rhombohedral BaMgAg2 (#166) / DFT (PBEsol) / softest optical mode frequency at q = 0 (negative if unstable) 64.62 1/cm / ρ_ph(300 K) in the ab plane 12.65 μΩ·cm / phonon contribution to the c-axis resistivity at 300 K 32.50 μΩ·cm / λ_ep 0.339 / electronic mean free path at T = 300 K 10.03 nm
tetragonal Hf2AgCu (#99) / RPA@r²SCAN / E_f -0.1 eV/atom
tetragonal ordered ZnS0.2Te0.8 (#119) / PET-OMAD-S (machine-learned potential) / E_f -0.5 eV/atom
AgLaTe2 (R-3m) / DFT (PBEsol) / c13 41.70 GPa / c33 57.89 GPa / c44 9.50 GPa / VRH Poisson's ratio 0.387 / longitudinal sound speed in the polycrystalline material 3.144 km s⁻¹ / polycrystalline shear wave velocity 1.350 km s⁻¹
tetragonal Ti4TaAg3Al2 (#99) / MACE-MPA-0 (machine-learned potential) / Hill-averaged shear modulus G_H 50.61 GPa / E_Hill 134.6 GPa / c11 200.8 GPa / c12 86.40 GPa / c13 109.0 GPa / c33 176.6 GPa
tetragonal FePtNi2N (#123) / HSE06 hybrid DFT (remark: not the ground state) / magnetic moment per atom 0.4 Bohr magnetons per atom
rhombohedral CaLaNO (#160) / r2SCAN meta-GGA (remark: without LO-TO splitting) / highest Γ-point phonon frequency 489 1/cm
cubic PtNiAl2 (#225) / r²SCAN+rVV10 / volume per atom 13 Å³ per atom
NaSrAs (F-43m) / SCAN / volume per atom 31 Å³ per atom; vs experiment: NaSrAs (P-62m): volume 27.04 Å³/atom (diffraction)
tetragonal MgYZn2Hg (#119) / HSE06 hybrid DFT / E_f -0.3 eV/atom
rhombohedral In3Al2P4As (#160) / HSE06 hybrid DFT / calculated minimum direct energy gap 1.904 eV / orientationally averaged effective hole mass (harmonic average) 0.255 m₀
hexagonal Mg3La (#194) / r2SCAN meta-GGA / volume per atom 28 Å³ per atom; vs experiment: Mg3La (Fm-3m): volume 26.29 Å³/atom (diffraction)
monoclinic InAl4Sb2P3 (#8) / r²SCAN+SOC / volume per atom 25 Å³ per atom
orthorhombic BaAg2InSn (#44) / r²SCAN+SOC / volume per atom 27 Å³ per atom
tetragonal BSi2Sb (#122) / SevenNet-0 (machine-learned potential) / Hill-averaged shear modulus G_H 17.58 GPa / E_Hill 49.11 GPa / c11 95.02 GPa / c12 69.20 GPa / c13 71.42 GPa / c33 98.38 GPa
tetragonal HfTiMnAu (#99), at the lattice parameters of HfTiMnNi / r2SCAN meta-GGA (remark: without LO-TO splitting) / highest Γ-point phonon frequency 355 1/cm
rhombohedral La2Sc2InN5 (#160), at the lattice parameters of Y2Sc2InN5 / HSE06 hybrid DFT / calculated minimum direct energy gap 1.135 eV
Ir4NiAu (P4/mmm) / AM05+SOC / calculated band gap 0.0 eV
triclinic InFeF6 (#2), under uniaxial strain of -1.5% in the [11-20] direction / PBEsol+DMFT / calculated band gap 5.8 eV
orthorhombic Rb2K2Sr3CaSb4 (#42) / DFT (PBEsol) / volume per atom 43 Å³ per atom
Ba4TeS3 (Pm-3m) / DFT-LDA (remark: doubtful: it includes the strain energy of another functional's geometry) / E_f -2.0 eV/atom
tetragonal ordered Ga0.25Al0.75N (#115), (100) plane strained biaxially by +2% / r2SCAN meta-GGA / volume per atom 11 Å³ per atom
tetragonal MgSc2Pd3 (#123), under uniaxial strain of +2.4% in the [110] direction / mBEEF (remark: doubtful) / electronic density of states near the Fermi level (within about 0.2 eV) 0.461 states/eV per atom
Ag2LuGaSe4 (I-4) / DFT (PBEsol) / bulk modulus B 56 GPa
TiGa2Al (I4/mmm) / r²SCAN+SOC / electronic density of states near the Fermi level (within about 0.2 eV) 0.382 states/eV per atom / average Fermi velocity 5.244 10⁵ m/s
hexagonal TiNiAs (#194) / DFT (PBEsol) / E_f -0.7 eV/atom
AgInTeSe (P1) / optB88-vdW / electronic density of states near the Fermi level (within about 0.4 eV) 0.397 states/eV per atom
rhombohedral Ca2LaTaO6 (#148), (0001) plane strained biaxially by -1.6% / DFT (PBEsol) / volume per atom 14 Å³ per atom
tetragonal Cs2SnCl4I2 (#139) / HSE06 hybrid DFT / density 3.742 g/cm^3 / average nearest-neighbor distance 2.869 Å / lattice parameter along the a axis 8.067 Å / unit-cell parameter c 10.64 Å / average distance from I to the nearest atom 2.821 Å
monoclinic ordered Hf0.5Zr0.5V5 (#12) / MACE-MPA-0 (machine-learned potential) / softest optical mode frequency at q = 0 (negative if unstable) 78.73 1/cm
monoclinic BaSrPdPtH8 (#8) / optB88-vdW / volume per atom 13 Å³ per atom
cubic molybdenum (#229), under uniaxial strain of +1% in the [110] direction / r2SCAN meta-GGA / electronic density of states near the Fermi level (within about 0.2 eV) 0.570 states/eV per atom / average Fermi velocity 8.383 10⁵ m/s / Drude plasma energy ħω_p averaged over directions 8.599 eV / orientation-averaged ρλ product 6.337 10⁻¹⁶ Ω m² / elastic strain energy 1.644 meV atom⁻¹ / uniaxial stress σ (positive in tension) 3.185 GPa; vs experiment: Mo (Im-3m): product of resistivity and mean free path 7.7 10⁻¹⁶ Ω m² (film, 295 K, by Fuchs' model, Fuchs-Sondheimer fit of resistivity against thickness); unstrained Mo (Im-3m): plasma energy 5.78 eV (from infrared Drude fit, optical)